Computed values

formula & symmetry & system & expt. & method & remark & result \\
\hline
VSnS2Se2 & - & 2D sheet, uniaxially strained in-plane by +1.5%, normal to a shortest lattice vector & - & AM05 & - & mean density of states in a window of roughly ±0.2 eV centred on EF 0.501 states/eV per atom; degree of spin polarisation around EF 52.69 %; maximum spin magnetic moment on a single atom 0.918 μ_B \\
tetragonal PbTiO3 & P4mm & -1.5% biaxial strain in the (001) plane & - & GGA-PBEsol & - & strain energy per atom 1.334 meV/atom; average of the two in-plane principal stresses (tension taken as positive) -1.330 GPa \\
ScCu2AlO4 & P-3m1, No. 164 & - & - & MACE-MPA-0 (machine-learned potential) & - & average volume per atom 11.8 A^3/atom \\
GaAlO3 & R3c & +1.6% biaxial strain in the (0001) plane, other dimensions held & GaAlO3 (alloy, R-3c): band gap 6.45 eV (film, XPS energy-loss onset) & GGA-PBE & - & computed band gap Eg 3.29 eV \\
Mg2ZnCl6 & C2/m, No. 12 & - & - & MACE-MPA-0+D3(BJ) (machine-learned potential) & - & average volume per atom 21.6 A^3/atom \\
KMgH3 & Pm-3m & +0.75% biaxial strain in the (001) plane & unstrained KMgH3 (Pm-3m): volume 13.04 Å³/atom (diffraction) & GGA-PBE & - & average volume per atom 13.2 A^3/atom \\
MgSb2O6 & P-42_1m, No. 113 & - & MgSb2O6 (bystromite (tetragonal), P42/mnm): formation enthalpy -1743 kJ/mol (powder, 298.15 K, high-temperature oxide melt solution calorimetry) & PBEsol+D3(BJ) & doubtful: it includes the strain energy of another functional's geometry & ΔHf -1.77 eV/atom \\
TaTiSi2 & R-3m, No. 166 & (0001) in-plane biaxial strain of -1% & - & RPBE & - & mean density of states in a window of roughly ±0.2 eV centred on EF 0.588 states/eV per atom; average Fermi velocity 4.136 10⁵ m/s \\
LiInTe2 & R3m, No. 160 & (0001) in-plane biaxial strain of +2% & - & GGA-PBE & - & average volume per atom 35.1 A^3/atom \\
RhCu3 & Cmme, No. 67 & 2 GPa & - & GGA-PBEsol & - & average volume per atom 12.2 A^3/atom \\
CrTiCN & P4/mmm, No. 123 & - & - & LDA & not the ground state & average volume per atom 8.8 A^3/atom \\
Bi2FeAlO6 & R3 & - & - & GGA-PBEsol & not the ground state; doubtful & hole conductivity effective mass (directional harmonic mean) 3.341 mₑ \\
GaP & - & under +1.5% shear between [110] and [001] & - & GGA-PBEsol & - & min. optical phonon freq. at Γ (imag. as negative) 354.3 cm⁻¹ \\
Ga3AlN4 & Pm, No. 6 & ε_[010] = +2.4%, uniaxial & - & LDA & - & me* 0.21 mₑ \\
TaAs & I4_1md, No. 109 & (110) in-plane biaxial strain of +1.5% & unstrained TaAs (body-centered tetragonal, I41md): a = 3.435, c = 11.641 Å & GGA-PBEsol & - & a 3.448 Å; c 11.78 Å; theoretical density 12.14 g/cm³; mean nearest-neighbour distance 2.601 Å; minimum first-shell coordination distance d_min of As 2.601 Å; largest As–ligand distance in the first coordination shell 2.649 Å \\
BiSbS3 & - & 2D sheet & - & WC & doubtful & valence band maximum below the vacuum level 6.48 eV \\
NbRuO4 & Cmmm, No. 65 & - & - & r²SCAN+D3(BJ) & - & total magnetic moment per atom 0.20 μB per atom \\
Li7Mn4CoO12 & C2 & +2% biaxial strain in the (001) plane, other dimensions held & - & LDA & not the ground state & maximum spin magnetic moment on a single atom 3.370 μ_B \\
lacunar spinel V4AlS8 & F-43m, No. 216 & - & - & GGA-PBEsol & doubtful: the average over energy may be far from the value at the Fermi level itself, and can even change the other way & degree of spin polarisation around EF -16.17 % \\
Sn2Ge5Si & Pm, No. 6 & +4.5% [100] uniaxial strain, lateral dimensions fixed & - & GGA-PBEsol & - & mean nearest-neighbour distance 2.526 Å; minimum first-shell coordination distance d_min of Ge 2.474 Å; largest Ge–ligand distance in the first coordination shell 2.681 Å \\
Nb & - & - & shear modulus 37.5 GPa (bcc), Young's modulus 104 GPa (298 K, dynamic impact), C11 246 GPa (single crystal, 300 K), C12 135 GPa (bcc), C44 28.5 GPa (300 K) & GFN1-xTB (tight binding) & - & isotropic shear modulus μ (Hill approximation) 35.40 GPa; Hill Young's modulus EH 95.01 GPa; elastic modulus C11 141.2 GPa; elastic modulus C12 79.63 GPa; elastic modulus C44 38.85 GPa \\
TiTa & Cmmm & - & - & PBEsol+SOC & - & mean density of states in a window of roughly ±0.2 eV centred on EF 1.587 states/eV per atom; average Fermi velocity 3.669 10⁵ m/s \\
Ta2MoRu3Si3 & Amm2, No. 38 & - & - & r²SCAN & - & mean density of states in a window of roughly ±0.2 eV centred on EF 0.592 states/eV per atom \\
chalcopyrite AgGaSe2 & I-42d, No. 122 & (001) in-plane biaxial strain of -3.6% & unstrained AgGaSe2 (I-42d): highest zone-centre phonon 252.1 cm⁻¹ (polarised infrared spectroscopy) & CHGNet 0.3.0 (machine-learned potential) & without LO-TO splitting & highest-frequency Γ mode without LO–TO splitting 196 cm⁻¹ \\